Computed values

Formula, Symmetry, Case, Method, Remark, Mean atomic volume [Å³/atom], experiment
bismuth manganite, #146, -, DFT (PBE), not the ground state, 12.6, -
Cs4BiTaCl12, R-3m, +0.5% biaxial strain in the (0001) plane, PET-MAD-S 1.6+D3(BJ) (machine-learned potential), -, 31.6, -
PZT 50/50, #107, -, SevenNet-0 (machine-learned potential), -, 14.2, -
TaNbS5, #107, -, SevenNet-0 (machine-learned potential), -, 34.3, -
cubic SRO, #221, -, DFT (PBEsol), -, 12.0, SrRuO3 (Pnma): volume = 12.08 Å³/atom (diffraction)
indium, #166, -, DFT (PBE), -, 28.0, In (I4/mmm): volume = 26.14 Å³/atom (diffraction)
B3AlP4, #8, -, r²SCAN+D3(BJ), -, 13.6, -
ZrCo2P12, #15, -, DFT (PBE), -, 15.5, -